MACE-MPA-0 (machine-learned potential) run on Cu3SbS4 (#215) (remark: without LO-TO splitting) finished: highest Γ-point phonon frequency = 278 cm-1; vs experiment: Cu3SbS4 (I-42m): highest zone-centre phonon = 344 cm⁻¹ (film, Raman)
hybrid DFT (HSE06) run on TlY3 (#221), +1.5% biaxial strain in the (111) plane, other dimensions held (remark: without LO-TO splitting) finished: highest Γ-point phonon frequency = 163 cm-1